Simulation summary

Te in P3$_1$21 was studied in HSE, where its V/N equals 36.5 Å3/atom. As measured, Te (P3121) has a volume of 33.77 Å³/atom (diffraction).
Within GGA-PBEsol, PSbZn in I2$_1$2$_1$2$_1$ is found to have a V/N of 21.7 Å3/atom.
AsCa$_2$ClMg$_2$Te$_2$ in Imm2 was studied in LDA, where its V/N equals 26.1 Å3/atom.
Within LDA, Ge$_2$In$_2$STe$_4$ in P$\bar{3}$m1 is found to have a V/N of 26.4 Å3/atom.
Within r²SCAN+SOC, ordered PtIn$_{0.25}$Ga$_{0.75}$Ge in P$\bar{4}$3m is found to have a V/N of 18.2 Å3/atom.
Within PET-OMAD-S (machine-learned potential), Al$_3$Hf$_2$W in R$\bar{3}$m is found to have a V/N of 17.1 Å3/atom.
Within PET-MAD-S 1.6 (machine-learned potential), Cd$_4$Se$_5$Sn in I4/mmm (-2% [110] uniaxial strain) is found to have a V/N of 23.5 Å3/atom.
Within r²SCAN, ordered Cd$_{0.25}$Zn$_{0.75}$Se in P3m1 is found to have a V/N of 24.2 Å3/atom.
MAX-phase V2GaC was studied in r²SCAN, where its V/N equals 11.8 Å3/atom.
Within GGA-PBEsol, In$_3$SSbSe in Cmcm is found to have a V/N of 24.7 Å3/atom.
Within GGA-PBEsol, CuAg2Sn in C2/m is found to have a V/N of 16.8 Å3/atom.
AgAuLa$_4$Mg$_6$ in Fmm2 was studied in HSE, where its V/N equals 27.2 Å3/atom.
Within HSE, zircon-type BiO$_4$V is found to have a V/N of 14.3 Å3/atom. As measured, it has a volume of 14.63 Å³/atom (diffraction).
Within r²SCAN, AuLaMn$_2$ in R3m (remark: not the ground state) is found to have a V/N of 23.5 Å3/atom.
As$_2$Rh$_3$ in P$\bar{3}$m1 was studied in rMS-RPBEl, where its V/N equals 15.5 Å3/atom.
AlCa$_3$ in Pm$\bar{3}$m was studied in r²SCAN, where its V/N equals 31.9 Å3/atom.